First-principles data

G0W0@r²SCAN gives Ca1 Mn2 N2 (Immm, #71) (start: r²SCAN) an Eg (G0W0/r2SCAN) of 0.63 eV, a smallest same-spin direct gap from G0W0 on top of r²SCAN of 1.03 eV, a CBM spin splitting (G0W0, r²SCAN starting point) of 0.00 eV and an exchange splitting of the valence band maximum from G₀W₀ on top of r²SCAN of 0.00 eV. G0W0@r²SCAN gives α-ferrous sulphate (start: r²SCAN) an Eg (G0W0/r2SCAN) of 3.91 eV, a smallest same-spin direct gap from G0W0 on top of r²SCAN of 3.92 eV, a CBM spin splitting (G0W0, r²SCAN starting point) of 0.00 eV and an exchange splitting of the valence band maximum from G₀W₀ on top of r²SCAN of 0.00 eV. G0W0@r²SCAN gives ilmenite-type NiMnO3 (R-3, #148) (start: r²SCAN) an Eg (G0W0/r2SCAN) of 2.45 eV, a smallest same-spin direct gap from G0W0 on top of r²SCAN of 2.49 eV, a CBM spin splitting (G0W0, r²SCAN starting point) of 0.07 eV and an exchange splitting of the valence band maximum from G₀W₀ on top of r²SCAN of 0.28 eV. As measured, NiMnO3 (rhombohedral, R-3) has a band gap of 2.2 eV (nanostructure, UV-visible absorption).